Simulation summary

* YAgP [No. 187]: DFT-HSE06 lowest zone-center optical phonon frequency (negative if imaginary) 70.65 cm-1
* chalcopyrite CdGeP2 [No. 122]: SOGGA volume 21.9 Å^3/atom; vs experiment: volume = 22.15 Å³/atom (diffraction)
* ZnNbCu4 [F-43m]: DFT-r2SCAN lowest zone-center optical phonon frequency (negative if imaginary) 78.28 cm-1
* In2Se [No. 164], under biaxial strain of -0.5% in the (11-20) plane: HSEsol average DOS within approximately ±0.2 eV of the Fermi level 0.272 states/eV per atom, ⟨v_F⟩ 9.340 10⁵ m/s